First-principles data

## ZrSeTe (P3m1), sheet, 1 layer
LDA results
cleaving energy: 0.27 J/m2

## rhombohedral Bi, (10-11) surface plane, 7.4 Å thick layer
PBEsol results
remark: doubtful
E_vac − EF: 4.28 eV
expt.: Bi (A7, R-3m): work function 4.36 eV (photoelectric)

## MgZnCl4 (C2/m), sheet, 4 layers
HSE06@PBE results
ionisation energy: 8.93 eV

## C49 ZrSi2, (001) surface plane, 9.1 Å thick layer
r²SCAN results
E_vac − EF: 4.37 eV
expt.: ZrSi2 (Cmcm): work function 3.95 eV

## In5GaAlN7 (R3m, no. 160), neutral Al on the In site (site 3 of 5), 42-atom supercell
r²SCAN results
calculated largest Eg near the Fermi energy: 0.417 eV
calculated energy gap between occupied and unoccupied states: 0.417 eV

## MgZn2O3 (Imm2, no. 44)
PBE results
calculated largest Eg near the Fermi energy: 1.419 eV
calculated energy gap between occupied and unoccupied states: 1.419 eV
expt.: MgZn2O3 (alloy, P63mc): band gap 3.99 eV (film, optical transmission)

## BaSrTiSnO6 (F-43m)
RPBE results
remark: doubtful: it includes the strain energy of another functional's geometry
ΔHf: -2.49 eV atom⁻¹

## Sr2ZnN2 (I4/mmm, no. 139)
PBE results
calculated largest Eg near the Fermi energy: 0.842 eV
calculated energy gap between occupied and unoccupied states: 0.842 eV